- rhombohedral WB2 (space group R-3m): r²SCAN average volume per atom 9.5 A^3/atom [measured: WB2 (P6/mmm): volume 8.03 Å³/atom (diffraction)]
- L12 PdCu3: r²SCAN average volume per atom 12.4 A^3/atom [measured: volume 12.56 Å³/atom (diffraction)]
- tetragonal MgCd2ZnTe4 (space group P-42m): SCAN+rVV10 average volume per atom 32.4 A^3/atom
- Y2Au2Sn (space group P42/mnm): PET-MAD-S 1.6 (machine-learned potential) average volume per atom 23.4 A^3/atom
- Ga3Al2N2P3 (space group Cm): r²SCAN average volume per atom 16.1 A^3/atom
- V4AlB5 (space group Amm2): r²SCAN average volume per atom 9.5 A^3/atom
- Au5Ga2SnPb (space group Cm): GGA-PBEsol average volume per atom 20.2 A^3/atom
- monoclinic Ca2PtAu (space group P21/m): SevenNet-l3i5 (machine-learned potential) average volume per atom 24.4 A^3/atom
- monoclinic Ga4B2N4AsP (space group Cm): r²SCAN+rVV10 average volume per atom 11.8 A^3/atom
- MgSnPb3Se5 (space group Cm): SevenNet-l3i5 (machine-learned potential) average volume per atom 27.9 A^3/atom
- Ru4CoNi3 (space group Imm2): PET-OMat-S (machine-learned potential) average volume per atom 12.4 A^3/atom
- WC-type HfS: PET-OMAD-S (machine-learned potential) average volume per atom 16.6 A^3/atom
- orthorhombic Sc2BiSbO8 (space group Immm): HSE06 average volume per atom 12.2 A^3/atom
- tetragonal Ba2RhAgN (space group P4/mmm): r²SCAN average volume per atom 25.3 A^3/atom
- Mg3ZnGe2Si2O12 (space group P1): GGA-PBEsol average volume per atom 10.6 A^3/atom
- tetragonal Y2Sc4Sn3O2 (space group I4/mmm): MACE-MPA-0 (machine-learned potential) average volume per atom 21.5 A^3/atom
- rhombohedral KBiSSe (space group R3m): PET-OMAD-S+D3(BJ) (machine-learned potential) average volume per atom 26.8 A^3/atom
- cubic BaTiO3 (space group Pm-3m): r²SCAN average volume per atom 12.7 A^3/atom [measured: volume 12.89 Å³/atom (diffraction)]
- YRhIn (space group P-62m): PET-OMat-S (machine-learned potential) average volume per atom 21.6 A^3/atom
- cubic Rb3CrH6 (space group Fm-3m): r²SCAN average volume per atom 17.2 A^3/atom
- UIrSn (space group P-62m): PET-OMat-S (machine-learned potential) average volume per atom 21.2 A^3/atom
- hexagonal W2MoCrN4 (space group P-62m): r²SCAN (remark: doubtful) average volume per atom 9.7 A^3/atom
- monoclinic Ba2Sn3O8 (space group C2/m): MACE-MPA-0 (machine-learned potential) average volume per atom 16.8 A^3/atom
- L12 Fe3Pt: EAM (force field) average volume per atom 11.9 A^3/atom [measured: volume 12.97 Å³/atom (diffraction)]